Hf<sub>2</sub>O (P-3m1) / PET-OMAD-S (machine-learned potential) / cell volume per atom 15.0 A^3/atom
Co2AgRu4 (Imm2) / DFT (LDA) (remark: doubtful: it includes the strain energy of another functional's geometry) / formation energy 0.27 eV/atom
Sb<sub>2</sub>Se<sub>2</sub>Te (R-3m), ε = +2% along [11-20], all other strain components zero / r²SCAN+D3(BJ) / strain-induced change in total energy 2.908 meV atom⁻¹ / applied uniaxial stress (σ > 0 for tension) 1.590 GPa
Ba<sub>4</sub>Sn<sub>2</sub>SO<sub>7</sub> (C2/m) / DFT-HSE06 / computed bandgap 3.36 eV
Sc<sub>4</sub>Rh<sub>3</sub>Cu (P4/mmm) / DFT-PBEsol / density of states within about 0.2 eV of the Fermi energy 0.483 states/eV per atom
Nb<sub>11</sub>V (Cmmm) / PET-OMat-S (machine-learned potential) / formation energy 0.02 eV/atom
InGaBi<sub>2</sub> (Fdd2) / DFT-r2SCAN / density of states within about 0.4 eV of the Fermi energy 0.083 states/eV per atom
CaZrN<sub>2</sub> (Imma) / DFT-HSE06 (remark: doubtful: it includes the strain energy of another functional's geometry) / formation energy -1.45 eV/atom
Ag2TeS (Cmc21) / optPBE-vdW / density of states within about 0.2 eV of the Fermi energy 0.142 states/eV per atom
Ba<sub>3</sub>IrO<sub>6</sub> (C2/m), +2.4% biaxial strain parallel to (010) / mBEEF / net magnetic moment μ 0.30 μB/atom
Co<sub>3</sub>Al<sub>2</sub> (R-3m), ε = +1.6% along [0001], all other strain components zero / DFT-r2SCAN / density of states within about 0.2 eV of the Fermi energy 0.620 states/eV per atom / spin polarization P close to the Fermi level -38.92 % / max. atomic spin moment m<sub>s</sub> 1.285 μ_B / strain-induced change in total energy 2.874 meV atom⁻¹ / applied uniaxial stress (σ > 0 for tension) 4.428 GPa
Li<sub>3</sub>LaAs<sub>2</sub> (P-3m1) / M06-SX / computed bandgap 0.94 eV
CaZn<sub>7</sub>O<sub>8</sub> (P3m1) / DFT-HSE06 / computed bandgap 2.77 eV
Bi<sub>3</sub>S<sub>3</sub>O<sub>2</sub> (I4/mmm), under 2 GPa / HSE06+D3 / cell volume per atom 19.9 A^3/atom [measured: Bi3S3O2 (I4/mmm) at ambient pressure: volume = 20.31 Å³/atom (diffraction)]
Ni<sub>5</sub>AgIn<sub>9</sub> (P31m) / PET-OMat-S (machine-learned potential) / formation energy -0.12 eV/atom
CaFeNiSi<sub>2</sub> (I-4m2) / DFT (LDA) / density of states within about 0.4 eV of the Fermi energy 0.617 states/eV per atom
CdSr<sub>2</sub>RhO<sub>5</sub> (Immm), -2.25% (001) biaxial strain, out-of-plane dimension fixed / DFT-PBEsol / density of states within about 0.2 eV of the Fermi energy 0.232 states/eV per atom / strain-induced change in total energy 14.10 meV atom⁻¹ / average in-plane stress (σ<sub>xx</sub> + σ<sub>yy</sub>)/2 (tensile > 0) -7.313 GPa
GaAl<sub>2</sub>BAs<sub>4</sub> (Imm2) / DFT (LDA) / density of states within about 0.2 eV of the Fermi energy 0.317 states/eV per atom
NbS<sub>2</sub> (niobium disulfide) (P6<sub>3</sub>/mmc), -2% [11-20] uniaxial strain / GFN1-xTB (tight binding) (remark: doubtful: it relaxed to a cell whose proportions differ from the given one's by over 8%) / density of states within about 0.4 eV of the Fermi energy 0.906 states/eV per atom / strain-induced change in total energy 1.546 meV atom⁻¹ / applied uniaxial stress (σ > 0 for tension) -1.938 GPa
Sr2TaNbO7 (Amm2) / DFT-HSE06 / computed bandgap 4.05 eV
C<sub>6</sub>H<sub>2</sub>B<sub>2</sub>Cl<sub>2</sub>O<sub>4</sub> (P-1), under 1 GPa / DFT (LDA) / cell volume per atom 11.1 A^3/atom [measured: C6H2B2Cl2O4 (P-1) at ambient pressure: volume = 13.04 Å³/atom (100 K, diffraction)]
Fe5RhPt2 (P3m1) / MACE-MPA-0 (machine-learned potential) / bulk modulus 158 GPa
Bi2Se3 (P31c), -1% biaxial strain in the (10-10) plane / r²SCAN+rVV10 (remark: doubtful) / hole eff. mass (directional harmonic avg.) 0.742 m₀ [measured: unstrained Bi2Se3 (R-3m): hole mass = 0.25 m_e (cyclotron mass, B perpendicular to c)]
LaZnAl<sub>2</sub>Sn (I4mm) / DFT (LDA) / computed bandgap 0.00 eV
Zr<sub>8</sub>C<sub>4</sub>O (P-4m2) / SevenNet-l3i5 (machine-learned potential) / cell volume per atom 15.8 A^3/atom
orthorhombic iodine / r²SCANh / computed bandgap 1.72 eV [measured: band gap = 1.25 eV (bulk crystalline iodine)]
rock-salt CdTe (Fm-3m), +1.6% uniaxial strain along [001] / CHGNet 0.3.0 (machine-learned potential) / cell volume per atom 28.9 A^3/atom [measured: unstrained CdTe (F-43m): volume = 34.01 Å³/atom (diffraction)]
Lu2OIBr (#12) / HSE06+D3(BJ) / computed bandgap 0.53 eV
MnCr6Ga6 (Immm) / DFT (LDA) / net magnetic moment μ 0.28 μB/atom
MnFe<sub>5</sub>Co<sub>6</sub> (Cmmm) / DFT-PBEsol (remark: doubtful) / cell volume per atom 10.5 A^3/atom
IrCo<sub>5</sub>Pt<sub>2</sub> (Amm2) / HSE12 / density of states within about 0.2 eV of the Fermi energy 0.244 states/eV per atom / spin polarization P close to the Fermi level -15.64 % / max. atomic spin moment m<sub>s</sub> 2.408 μ_B
La<sub>2</sub>SnN<sub>2</sub>Se<sub>2</sub> (I4/mmm) / PET-OMat-S+D3(BJ) (machine-learned potential) / formation energy -1.31 eV/atom